DFT results

Formula & Symmetry & System & Method & Remark & Result & observed \\
\hline
(11-20)-oriented wurtzite HgTe surface & - & d_slab = 9.2 Å & HSE06 & - & theoretical smallest direct gap 1.474 eV & bulk HgTe (F-43m): band gap = 0.0 eV (300 K) \\
AuCuSn2 & P-3m1 & (11-20) surface, 4.3 Å film & PBE & - & mean distance to the nearest neighbour 2.644 Å; distance between the film's outermost nuclei 2.472 Å; shortest distance between two atoms 2.636 Å & - \\
1T-Se2Ti & P-3m1, no. 164 & two-dimensional crystal, 3-layer slab & optB88-vdW & - & density of states within about 0.2 eV of the Fermi level 0.295 states/eV per atom & - \\
As2FeRbZr & I-4m2, no. 119 & - & MACE-MPA-0 (machine-learned potential) & doubtful: it relaxed to a cell whose proportions differ from the given one's by over 8% & lowest optical phonon at the zone centre (negative if imaginary) 55.74 cm⁻¹ & - \\
Sr2Ca2SiGe & Pmn21 & (100) surface, 4.9 Å film & LDA & doubtful: it includes the strain energy of another functional's geometry & surface energy 0.62 J/m2 & - \\
(110)-oriented zincblende GaN surface & F-43m, no. 216 & d_slab = 9.6 Å & HSE06@PBE & doubtful: the step to a band edge, which was taken from another method's bands, may not hold here & theoretical band gap 2.61 eV & bulk GaN (cubic, F-43m): band gap = 3.3 eV \\
(110)-oriented Ba2Te3 surface & I41md, no. 109 & d_slab = 7.0 Å & WC & doubtful & surface energy 0.50 J/m2 & - \\
(010)-oriented CrMoN4W2 surface & Cm, no. 8 & d_slab = 4.2 Å & PBE & - & work function 3.96 eV & - \\
diamond cubic Si & Fd-3m & (111) surface, 12.6 Å film, hydrogen-capped & HSE06@PBE & - & ionization potential 5.10 eV & - \\
ZrSiO4 & I41/amd & (110) surface, 9.4 Å film & PBE0@PBE & - & ionization potential 9.49 eV & - \\
MoS4Zr & Cm, no. 8 & - & PBE & doubtful: it includes the strain energy of another functional's geometry & formation energy -1.09 eV/atom & - \\
CdMg2O4Zn & P4/mmm, no. 123 & - & r2SCAN & - & theoretical band gap 0.87 eV & - \\
NTiZr & Pmn21, no. 31 & - & PET-MAD-S 1.6 (machine-learned potential) & - & bulk modulus 182 GPa & - \\
(11-20)-oriented Al2AsGaP2 surface & P3m1, no. 156 & d_slab = 7.9 Å & r2SCAN & - & ionization potential 5.75 eV & - \\
(100)-oriented Cs2Se3 surface & Cmc21, no. 36 & d_slab = 16.2 Å & r2SCAN+rVV10 & - & theoretical smallest direct gap 1.082 eV & - \\
InGaTe2 & - & sheet & r2SCAN & doubtful & ionization potential 5.53 eV & - \\
SiO2 & Pna21 & - & BKS (force field) & doubtful & volume 14.9 Å³/atom & SiO2 (P3221): volume = 12.56 Å³/atom (diffraction) \\
Br2ClCsPb & P4/mmm, no. 123 & - & LDA (VWN) & doubtful: it includes the strain energy of another functional's geometry & energy of mixing from CsPbBr3 and CsPbCl3 in the Pm-3m structure 0.949 meV/atom & - \\
(11-20)-oriented Li2NbO6Ta surface & R-3, no. 148 & d_slab = 7.7 Å & PBE & doubtful: it includes the strain energy of another functional's geometry & surface energy 1.06 J/m2 & - \\
Cd6Se5Te & R3, no. 146 & neutral missing Se atom (v_Se) (site 3 of 3), calculated in a cell of 24 atoms & PBEsol & - & mean outward shift of the defect site's first shell of neighbours -0.335 Å; largest shift of a host atom 0.727 Å & - \\
SSb4SeTe4 & Pm, no. 6 & two-dimensional crystal, 2-layer slab & HSE06 & doubtful & electron affinity 4.27 eV & - \\
AlInO3 & R3m, no. 160 & Ge incorporated on the In sublattice (Ge_In), doped with 14.3% germanium & r2SCAN & - & lattice constant a 3.228 Å; lattice constant c 17.92 Å; mean distance from the doped site to its 6 nearest neighbours 1.978 Å; change in volume per atom -1.015 % & - \\
SiGe3O8 & P2 & - & PBEsol & doubtful & hole mass (harmonic mean over directions) 0.959 m_e & - \\
zinc-blende ZnS & F-43m & (110) surface, 3.8 Å film & PBE & - & ionization potential 6.03 eV & ionisation energy = 7.5 eV ((110) face, photoemission) \\